We ran HISS on MoSi₅C₆ (space group P3m1) and found that its calculated band-gap energy is 0.0 eV. We ran HSE on Cs₂Li₂ZrSe₄ (space group C222) and found that its calculated band-gap energy is 3.4 eV. When Zr₂Rh₆B (space group Fm3̄m) is calculated with GGA-PBEsol (remark: without LO-TO splitting), the top zone-centre optical mode is 629 cm^-1. We ran HISS on In₄GaP₃Sb₂ (space group R3m) (at 8 GPa) and found that its volume is 25 Å3/atom. We ran LDA (VWN) on MnIr₂ (space group Cmmm) (+3.6% uniaxial strain along [010], other dimensions held) and found that its DOS within ~0.2 eV of EF is 1.026 states/eV per atom, its spin polarization P close to the Fermi level is 46.90 % and its largest atomic spin magnetic moment is 2.727 μB. We ran PET-OMat-S+D3(BJ) (machine-learned potential) on 3R-tungsten disulfide (space group R3m) (+4.5% shear strain between [1-100] and [11-20]) and found that its strain energy per atom is 10.47 meV per atom and its σ_shear is 4.247 GPa. We ran r²SCAN on Ni₄GaAs₃ (space group P6̄m2) and found that its ΔHf is -0.3 eV atom⁻¹. When Ti₂V₂Ru (space group R3̄m) is calculated with GGA-PBEsol, the calculated band-gap energy is 0.0 eV. We ran r²SCAN on MnCr2S4 (space group P-1) (remark: doubtful) and found that its largest atomic spin magnetic moment is 4.333 μB. In experiments on MnCr2S4 (Fd-3m), the ordered moment is 4.7 μB (powder, for Mn, 4.2 K, neutron diffraction). When BeZn3S4 (space group P-43m) is calculated with r²SCAN, the mass density is 3.806 g/cm³, the average nearest-neighbour interatomic distance is 2.213 Å, the a is 5.259 Å, the mean interatomic distance between zinc and its 4 nearest neighbouring atoms is 2.324 Å and the mean interatomic distance between beryllium and its 4 nearest neighbouring atoms is 2.147 Å. When rock-salt indium nitride (space group Fm3̄m) (+1.5% uniaxial strain along [110]) is calculated with optB88-vdW, the DOS within ~0.2 eV of EF is 0.180 states/eV per atom, the mean Fermi velocity ⟨vF⟩ is 2.737 10⁵ m/s, the strain energy per atom is 2.301 meV per atom and the uniaxial stress (tension positive) is 3.619 GPa. We ran SG4 on SrScSb (space group I4/mmm) (remark: without LO-TO splitting) and found that its top zone-centre optical mode is 220 cm^-1. We ran LDA on TiSTe (space group P3̄m1) (-3% biaxial strain in the (0001) plane) (remark: without LO-TO splitting) and found that its top zone-centre optical mode is 395 cm^-1. When GaAlB3N5 (space group R3m) (-0.75% biaxial strain in the (0001) plane) is calculated with GGA-PBEsol (remark: without LO-TO splitting), the top zone-centre optical mode is 1221 cm^-1. We ran PET-OMat-S (machine-learned potential) on ZrTiZn (space group I4mm) (remark: without LO-TO splitting) and found that its top zone-centre optical mode is 241 cm^-1. We ran SevenNet-l3i5 (machine-learned potential) on Ni₃SbSn₂ (space group P6/mmm) and found that its min. optical phonon freq. at Γ (imag. as negative) is -30.91 cm^-1. When BaPdGeSi2 (space group I4mm) is calculated with rev-vdW-DF2, the ΔHf is -0.5 eV atom⁻¹. When AlPS₂Se₂ (space group P1) is calculated with PBEsol+D3, the directionally averaged hole effective mass (harmonic mean) is 0.901 m0. When SrAg2S2 (space group I4/mmm) is calculated with GGA-PBEsol, the c33 is 115.3 GPa, the c44 is 6.95 GPa and the Poisson's ratio (Voigt–Reuss–Hill average) is 0.377. When CuTa2Sb3 (space group P-4m2) (on the lattice of CuZr2Sb3) is calculated with r²SCAN, the min. optical phonon freq. at Γ (imag. as negative) is 72.48 cm^-1. When BaTl₂S₂Se₂ (space group Cccm) is calculated with MACE-MPA-0 (machine-learned potential), the modulus of rigidity (Hill average) is 12.69 GPa, the modulus of elasticity (Hill average) is 32.66 GPa, the Poisson's ratio (Voigt–Reuss–Hill average) is 0.287, the aggregate compressional wave velocity VP is 2.720 km s⁻¹, the isotropic aggregate VS is 1.487 km s⁻¹ and the θD from elastic constants is 155.9 K. We ran r²SCAN on RbScF₂BrCl (space group I4/mmm) and found that its ΔHf is -3.1 eV atom⁻¹. We ran TM on Sc₂PSb (space group P4/mmm) and found that its DOS within ~0.2 eV of EF is 0.130 states/eV per atom. We ran OFR2 on Ti₂RhSi₂ (space group P4/mbm) and found that its DOS within ~0.2 eV of EF is 0.528 states/eV per atom. We ran BLYP on TiRu (space group Cmmm) (remark: doubtful: it includes the strain energy of another functional's geometry) and found that its ΔHf is -0.4 eV atom⁻¹. Experimentally, TiRu (Pm-3m) has a formation enthalpy of -154 kJ/mol (calorimetry). When silicon carbide (space group P3m1) (+3% biaxial strain in the (11-20) plane) is calculated with GW (G0W0@HSE06), the calculated band-gap energy is 2.7 eV. Experimentally, unstrained SiC (phase not stated) has a band gap of 2.3 eV (298 K, one of two polymorphs). When FeIrSi2 (space group P4/mmm) is calculated with WC, the DOS within ~0.2 eV of EF is 0.420 states/eV per atom and the mean Fermi velocity ⟨vF⟩ is 5.372 10⁵ m/s. When InAlN₂ (space group R3m) is calculated with r²SCAN, the min. optical phonon freq. at Γ (imag. as negative) is 64.58 cm^-1. We ran r²SCAN+D3(BJ)-ATM on Y₃Sc₂In₂N₇ (space group R3̄m) and found that its directionally averaged hole effective mass (harmonic mean) is 0.436 m0. We ran GAM on HgGa₄P₄S (space group R3m) and found that its ΔHf is -0.3 eV atom⁻¹. When Rb3RhH6 (space group Fm-3m) is calculated with HSE, the calculated direct band gap is 4.562 eV. When CaCdH₂O₂F₂ (space group Pm) is calculated with GGA-PBEsol (remark: without LO-TO splitting), the top zone-centre optical mode is 3367 cm^-1.